[DFT (PBEsol)] ScGaAl2N4 (Cmmm), +0.75% uniaxial strain along [100]: volume = 9 Å³/atom
[EV93] C₃Ga₄ (R3̄m), biaxially strained by -1.6% in the (0001) plane: computed smallest direct gap = 1.376 eV
[HSE03] AsNbSi (P4/nmm), biaxially strained by -2% in the (110) plane: computed band gap = 0.0 eV; vs observed: unstrained AsNbSi (P4/nmm): band gap = 0 eV (a metal, no gap)
[HSE06 hybrid DFT] CoPdSn2 (P-3m1): formation energy = -0.2 eV/atom
[r2SCAN meta-GGA] FeSi2 (Fm-3m), +3.6% biaxial strain in the (001) plane, other dimensions held: mean distance to the nearest neighbour = 2.370 Å, shortest distance from Si to its first shell of neighbours = 2.370 Å, longest distance from Si to its first shell of neighbours = 2.370 Å
[DFT (PBEsol)] LaCuS2 (P3m1), at 3 GPa: static dielectric constant = 15
[DFT (PBEsol)] CoNi₃Rh₂Ti₂ (Fmmm): energy of mixing from TiRhCo2 and TiRhNi2 in the P4/mmm structure = 5.04 meV/atom, Poisson's ratio (Hill average) = 0.281, longitudinal speed of sound in a polycrystal = 6.368 km/s, transverse speed of sound in a polycrystal = 3.513 km/s, elastic Debye temperature = 507.4 K
[r2SCAN+D3(BJ)] Ba₂CaO₅Sr₂ (Cm): volume = 18 Å³/atom
[r2SCAN meta-GGA] BaO₃Pd (P6₃/mmc): energy relative to the P63mc structure = 8.95 meV/atom
[HSEsol+SOC] Mg4LiAg2 (R-3m), on the lattice of Mg4PdAg2: density of states within about 0.2 eV of the Fermi level = 0.317 states/eV per atom
[MACE-MPA-0 (machine-learned potential)] BaLa (Cmmm) (remark: doubtful: it relaxed to a cell whose proportions differ from the given one's by over 8%): lowest optical phonon at the zone centre (negative if imaginary) = -29.56 cm⁻¹
[HSE06 hybrid DFT] SrSnF6 (P312): computed band gap = 8.0 eV
[sX-LDA] Tl2In3Br3I2 (C2/m): computed band gap = 1.5 eV
[DFT-LDA] AlInN₅Sc₃ (Imm2) (remark: doubtful: it includes the strain energy of another functional's geometry): formation energy = -1.6 eV/atom
[DFT (PBEsol)] CoIrNb₂Si₄Zr₂ (C222): density of states within about 0.2 eV of the Fermi level = 0.885 states/eV per atom, spin polarisation near the Fermi level = -9.63 %, shear modulus (Hill average) = 46.08 GPa, Young's modulus (Hill average) = 127.2 GPa, largest spin moment on one atom = 0.749 μB, Poisson's ratio (Hill average) = 0.380
[rVV10] GaS (C2/m): volume = 22 Å³/atom; vs observed: GaS (P63/mmc): volume = 21.57 Å³/atom (diffraction)
[rVV10] S₂Se₂Sn₃Te₂ (P3m1): elastic constant C33 = 32.61 GPa, elastic constant C44 = 7.40 GPa, Poisson's ratio (Hill average) = 0.339
[PET-OMAD-S (machine-learned potential)] Nb₃Ta₈Zr (C2/m): bulk modulus = 157 GPa
[r2SCAN+D3(BJ)-ATM] CsO₈S₂Y (P3̄m1): formation energy = -2.3 eV/atom
[DFT (PBEsol)] KAsF4 (C2), +0.75% biaxial strain in the (001) plane: static dielectric constant = 7
[AM05] YScNi4Ga2 (P-6m2): volume = 15 Å³/atom
[HSE06 hybrid DFT] Ag₂MgS₄Sn (P4̄2m): computed smallest direct gap = 1.658 eV
[HSE06 hybrid DFT] CdO₅Zn₄ (R3m), biaxially strained by +3% in the (0001) plane: computed band gap = 1.8 eV
[r2SCAN meta-GGA] CuInMgS₄Zn (I4̄): static dielectric constant = 9
[BEEF-vdW] In2SnS (I-42d): highest zone-centre vibration of the computed cell = 195.7 cm⁻¹
[r2SCAN+D3(BJ)] InGaSSe (P63mc), +0.75% shear strain between [1-100] and [0001]: lowest optical phonon at the zone centre (negative if imaginary) = 18.09 cm⁻¹
[DFT (PBEsol)] As₂CdK₄ (R3̄m), 2 GPa: hole mass (harmonic mean over directions) = 1.926 m_e
[DFT-LDA] Li5AgCu4 (Cmmm), -0.75% uniaxial strain along [100]: volume = 13 Å³/atom
[HSE06 hybrid DFT] titanium(IV) oxide(B) (C2/m), uniaxially strained by +0.5% along [010]: computed band gap = 4.4 eV; vs observed: TiO2 (TiO2 (B), C2/m): band gap = 3.0 eV (n-type)
[r2SCAN meta-GGA] Co₂Si₄VWZr₂ (C222): mean distance from V to its 8 nearest neighbours = 2.516 Å
[optB88-vdW] NiPtW₂ (Pmmm): density of states within about 0.2 eV of the Fermi level = 0.800 states/eV per atom, mean Fermi velocity = 3.557 10⁵ m/s
[GW (G0W0 from LDA)] CsH₂I (Pmmn), (001) in-plane biaxial strain of +2.4%, no out-of-plane cell relaxation: computed band gap = 6.5 eV